Computed values

Crystal & Space group & Method & Remark & Result & lab value \\
\hline
monoclinic Li2MoO3(TeO3) & P21/c, #14 & MS2 & - & formation energy -1.85 eV per atom & - \\
cubic Laves phase LaIr2 & - & PET-OMATPES (a learned potential that was trained on r²SCAN), at its own relaxed structure and not DFT's & - & formation energy -0.80 eV per atom & - \\
trigonal FeI2 (iron iodide) & P-3m1, #164 & vdW-DF-cx & in its own antiferromagnetic order & magnetic moment 0.00 μB per atom & - \\
monoclinic LiYbW2O8 (lithium ytterbium tungsten oxide) & P2/c, #13 & HSE06 & - & lattice constant a 4.954 Å; lattice constant b 5.927 Å; lattice constant c 10.867 Å; cell angle β 114.94 degrees & - \\
tetragonal SnO & - & PBEsol & - & formation energy -1.32 eV per atom & formation enthalpy = -285.8 kJ/mol (298 K) \\
hexagonal Cs2W3O9(TeO3) & P63, #173 & B3LYP & - & calculated band gap 4.52 eV & - \\
fluorite EuF2 & - & optB88-vdW & the same as without the splitting, since it is a metal in optB88-vdW & highest phonon at Γ with LO-TO splitting 281 cm⁻¹ & zone-centre LO phonon = 347 cm⁻¹ (fluorite, 298 K) \\
α-B6O & - & r²SCAN+D4 & - & formation energy -0.76 eV per atom & - \\
tetragonal Sr2ZnSn2OS6 & P-421m, #113 & r²SCAN+rVV10 & - & volume 24.5 Å³ per atom & - \\
C15 CsBi2 & - & r²SCAN+D4 & - & lattice constant a 9.741 Å & a = 9.76 Å (C15 Cu2Mg type) \\
Li3NiCoMnO6 & C2 & LDA & - & calculated least direct gap 0.58 eV & - \\
MnSiO3 clinopyroxene & - & HSE06+D3 & D3 may have made this false; near a switch in D3 & bulk modulus 98 GPa & bulk modulus = 102 GPa (clinopyroxene P21/c) \\
tetragonal AuI (gold iodide) & P42/ncm, #138 & r²SCAN & - & formation energy -0.09 eV per atom & formation enthalpy = 0.2 kcal/mol (298 K) \\
calcite-type FeBO3 & R-3c, #167 & HSEsol & the highest polar mode's & TO phonon at Γ 1243 cm⁻¹ & - \\
1T-TiTe2 & P-3m1 & r²SCAN-L & - & formation energy -0.80 eV per atom & formation enthalpy = -50.9 kcal/mol, or -0.736 eV/atom \\
cubic Pd-Pb compound Pd3Pb & Pm-3m, #221 & HSE06 & - & formation energy -0.44 eV per atom & formation enthalpy = -118 kJ/mol (give or take 0.032, by direct synthesis calorimetry) \\